Y₂Cr₂O₇ in Fd-3m, no. 227
functional: HSE06
calculated least direct gap: 2.27 eV

AgPtPS2 in Cmc21
functional: HSE06
calculated least direct gap: 1.32 eV
calculated band gap with spin-orbit coupling: 0.96 eV

CaIn2O4 in Pnma
functional: HSE06
calculated least direct gap: 3.58 eV
density: 6.31 g/cm³
energy above competing phases: 9 meV/atom
measured: band gap 3.88 eV (orthorhombic, powder, diffuse reflectance)

Ca₂CoIrO₆ in P2₁/c, no. 14
functional: HSE06
calculated least direct gap: 0.97 eV

InAl3N4 in Cm
functional: r²SCAN
calculated least direct gap: 2.78 eV

Sr₃WO₆ in P2₁/c, no. 14, treated as non-magnetic
functional: r²SCANh
calculated least direct gap: 4.43 eV
density: 6.34 g/cm³

Rb₃NaW₂O₈ in P-3m1, no. 164
functional: HSE06
calculated least direct gap: 6.64 eV

Cd₃Al₂Se₆ in R3, no. 146
functional: HSE06
calculated least direct gap: 2.41 eV

Cs2Mg2W3O12 in P213
functional: HSE06
calculated least direct gap: 6.40 eV
density: 5.30 g/cm³
energy above competing phases: -16 meV/atom

AgV₃O₈ in P2₁/m, no. 11
functional: HSE06
calculated least direct gap: 2.11 eV

PbTi(BO₃)₂ in R-3, no. 148
functional: HSE06
calculated least direct gap: 4.16 eV
calculated band gap with spin-orbit coupling: 3.97 eV
density: 5.40 g/cm³
energy above competing phases: 15 meV/atom

Cs2PdAs2 in Cmcm
functional: HSE06
calculated least direct gap: 1.86 eV
calculated band gap with spin-orbit coupling: 1.46 eV

K₂Na₂Gd₄Nb₂O₁₃ in C2/c, no. 15
functional: HSE06
calculated least direct gap: 5.49 eV
calculated band gap with spin-orbit coupling: 5.47 eV

Ba₅SrO₆ in C2/m, no. 12
functional: HSE06
calculated least direct gap: 3.48 eV
calculated band gap with spin-orbit coupling: 3.44 eV

double perovskite Ca₃TeO₆
functional: HSE06
calculated least direct gap: 5.88 eV

tetragonal LiInO₂
functional: HSE06
calculated least direct gap: 4.17 eV
calculated band gap with spin-orbit coupling: 3.45 eV
measured: band gap 4.0 eV (tetragonal, powder, UV-vis diffuse reflectance)

Sn₃WO₆ in C2/c, no. 15
functional: HSE06
calculated least direct gap: 2.79 eV

BaSrTi₂O₆ in I4mm, no. 107
functional: HSE06
calculated least direct gap: 3.34 eV
measured: BaSrTi2O6 (alloy, Pm-3m): smallest direct gap 3.96 eV (film, optical transmittance)

AgScSe₂ in R3m, no. 160
functional: HSE06
calculated least direct gap: 2.44 eV
calculated band gap with spin-orbit coupling: 1.58 eV

Rb₂TeS in Pnma, no. 62
functional: HSE06
calculated least direct gap: 2.73 eV

AgAlTe2 in I-42d
functional: r²SCANh
calculated least direct gap: 2.25 eV
calculated band gap with spin-orbit coupling: 2.07 eV
density: 5.29 g/cm³
energy above competing phases: -55 meV/atom
measured: band gap 2.27 eV, band gap 2.27 eV (chalcopyrite, 300 K)

Cs₂MoS₄ in Pnma, no. 62
functional: HSE06
calculated least direct gap: 2.59 eV
calculated band gap with spin-orbit coupling: 2.59 eV

Ba3Cr2S6 in R-3c
functional: HSE06
calculated least direct gap: 2.18 eV
calculated band gap with spin-orbit coupling: 2.08 eV

LiSc(CN₂)₂ in Pbcn, no. 60
functional: HSE06
calculated least direct gap: 4.21 eV